Computed values

[GGA-PBEsol] NiPtCo4 [P6/mmm, hexagonal], at p = 9 GPa: magnetic moment = 1.31 μB/atom
[HISS] WVZr4N6 [C2/m, monoclinic] (remark: not the ground state): magnetic moment = 0.22 μB/atom
[PBEsol+SOC] FeNaSe3 [R-3, rhombohedral]: magnetic moment = 0.00 μB/atom
[HSE] CuCo2W [I4/mmm, tetragonal], cell parameters taken from WRh2Cu: magnetic moment = 0.86 μB/atom
[MS1] Ni5Li [P4/mmm]: magnetic moment = 0.58 μB/atom
[PBE0] cubic ZrMnF6, +1% equibiaxial strain in (001), other strain components zero: magnetic moment = 0.62 μB/atom
[HSE] Mn2LuGe2 [Fmmm, orthorhombic]: magnetic moment = 1.58 μB/atom
[OFR2] Al2CuCo3 [P4mm, tetragonal], +3% equibiaxial strain in (001), other strain components zero: magnetic moment = 0.46 μB/atom
[HISS] Sr2CoO2Cl2 [I4/mmm]: magnetic moment = 0.43 μB/atom
[r²SCAN] LaGdON [P2/m, monoclinic]: magnetic moment = 1.74 μB/atom
[r²SCAN] Mn3CrHf2 [R-3m, rhombohedral], -1.5% [1-100] uniaxial strain (remark: doubtful): magnetic moment = 0.57 μB/atom
[r²SCAN] FeEu2H6 [Fm-3m, cubic], +1% equibiaxial strain in (001), other strain components zero: magnetic moment = 1.56 μB/atom
[HSE12s] L12-ordered Pt3Ni (remark: doubtful): magnetic moment = 0.74 μB/atom
[rVV10] VMgI4 [R-3m, rhombohedral], +1.2% [11-20] uniaxial strain: magnetic moment = 0.50 μB/atom
[r²SCAN] VSrF6 [R-3m, rhombohedral], biaxial ε∥ = -1%, (11-20) plane: magnetic moment = 0.12 μB/atom
[GGA-PBEsol] AlAgCo2 [P3m1, trigonal], +2% [1-100] uniaxial strain, lateral dimensions fixed: magnetic moment = 0.79 μB/atom
[HSE12] NiFe2Si [Imm2, orthorhombic]: magnetic moment = 1.50 μB/atom [experiment: NiFe2Si (inverse Heusler, Hg2CuTi type, F-43m): saturation moment per atom = 1.025 μB (SQUID magnetometry)]
[MVS] CuAu-I-type MnPt, -0.8% [001] uniaxial strain: magnetic moment = 0.00 μB/atom
[r2SCAN+D3(BJ)+SOC] V3WS8 [P-6m2, hexagonal]: magnetic moment = 0.24 μB/atom
[optB88-vdW] CoGe2 [Fm-3m, cubic], cell parameters taken from CoSi2: magnetic moment = 0.00 μB/atom
[r²SCAN] CoPt4Ni [P4/mmm], +2.25% uniaxial strain along [100], other dimensions held: magnetic moment = 0.74 μB/atom
[SCAN] MnPb2TeO6 [Fm-3m, cubic], cell parameters taken from Ba2MnTeO6: magnetic moment = 0.50 μB/atom
[WC] Rh4Cr [I4/m, tetragonal], -1% [100] uniaxial strain: magnetic moment = 0.33 μB/atom
[GGA-PBEsol] NbRu3N4 [Pm-3m, cubic] (remark: doubtful): magnetic moment = 0.12 μB/atom
[WC] InTi2LaC [P4/mmm, tetragonal], cell parameters taken from LaTi2AlC: magnetic moment = 0.07 μB/atom
[r²SCAN] AlFeCr2 [Pmmm, orthorhombic], biaxial ε∥ = -2.4%, (001) plane: magnetic moment = 0.24 μB/atom
[LDA] Cu2Sb-type MnAlGe [P4/nmm], +1% biaxial strain in the (110) plane: magnetic moment = 0.67 μB/atom [experiment: unstrained MnAlGe (Cu2Sb type, P4/nmm): saturation moment per atom = 0.567 μB]
[HSEsol] AlCuNiIr [F-43m, cubic], cell parameters taken from IrPtCuAl: magnetic moment = 0.12 μB/atom
[HSE] GaZnCoCu [F-43m, cubic]: magnetic moment = 0.42 μB/atom
[HISS] EuSn2 [P-3m1] (remark: doubtful: it relaxed to a cell whose proportions differ from the given one's by over 8%): magnetic moment = 2.34 μB/atom
[GGA-PBEsol] Co [R-3m, rhombohedral]: magnetic moment = 1.56 μB/atom [experiment: Co (phase not stated): saturation moment per atom = 1.72 μB (at absolute zero)]
[GGA-PBEsol] VNi2AgS4 [P-42m, tetragonal], -1.2% [110] uniaxial strain: magnetic moment = 0.20 μB/atom